Computed values

## trigonal CsPbGaCl6 (P312, trigonal)
DFT (PBEsol) results
bulk modulus: 14 GPa

## SnC5Si2 (I-4)
PET-OMAD-S (machine-learned potential) results
bulk modulus: 221 GPa

## tetragonal MoCuAl (P4/nmm, tetragonal)
DFT (PBEsol) results
bulk modulus: 170 GPa

## rhombohedral In2Ga2S3Se (R3m, rhombohedral)
HSE06+D3(BJ) results
bulk modulus: 37 GPa

## CuGaS2 (P63/mmc)
SevenNet-l3i5 (machine-learned potential) results
bulk modulus: 66 GPa
measured: CuGaS2 (I-42d): bulk modulus = 97 GPa

## Ca4SeTe3 (R3m)
PET-OMat-S (machine-learned potential) results
bulk modulus: 26 GPa

## monoclinic CoNiAl5 (Cm, monoclinic)
MACE-MPA-0 (machine-learned potential) results
bulk modulus: 114 GPa

## monoclinic Y3Zr3Sb5As (Cm, monoclinic)
PET-MAD-S 1.6 (machine-learned potential) results
bulk modulus: 76 GPa

## CoAgNi4Ga2 (I4/mmm)
DFT (PBEsol) results
bulk modulus: 187 GPa

## hexagonal Hf4AlC2Se (P-6m2, hexagonal)
PET-OMAD-S (machine-learned potential) results
bulk modulus: 142 GPa

## LiHf2Ti (P4/mmm)
MACE-MPA-0 (machine-learned potential) results
bulk modulus: 64 GPa

## trigonal Ta3ZrVN5 (P3m1, trigonal)
MACE-MPA-0 (machine-learned potential) results
bulk modulus: 310 GPa

## AlZr2Au3 (P4/mmm)
EAM (force field) results
bulk modulus: 111 GPa

## orthorhombic In2B2AsSb3 (Pmm2, orthorhombic)
PET-OMAD-S (machine-learned potential) results
bulk modulus: 66 GPa

## tetragonal Ta2Mo5 (I4/mmm, tetragonal)
PET-MAD-S 1.6 (machine-learned potential) results
bulk modulus: 172 GPa

## monoclinic Mg2SiGe2 (Cm, monoclinic)
PET-OMat-S (machine-learned potential) results
remark: doubtful: it relaxed to a cell whose proportions differ from the given one's by over 8%
bulk modulus: 50 GPa

## SnGe2SiSe8 (P-4)
r2SCAN meta-GGA results
bulk modulus: 19 GPa

## tetragonal Ti2PtAg (P4/mmm, tetragonal)
DFT (PBEsol) results
bulk modulus: 170 GPa

## Mg5GaSn (P4/mmm)
HSE06 hybrid DFT results
bulk modulus: 45 GPa

## tetragonal ScNi5Al4 (P4/mmm, tetragonal)
DFT (PBEsol) results
bulk modulus: 158 GPa

## tetragonal ScTiV2P2 (I4mm, tetragonal)
PET-OMAD-S (machine-learned potential) results
bulk modulus: 154 GPa

## TaFeRh2 (P4/mmm)
HSE06 hybrid DFT results
remark: doubtful
bulk modulus: 237 GPa

## rhombohedral Ga3B2P5 (R3m, rhombohedral)
DFT (PBEsol) results
bulk modulus: 105 GPa

## Y2Mn2CoRuGe4 (C222)
MACE-MPA-0 (machine-learned potential) results
bulk modulus: 113 GPa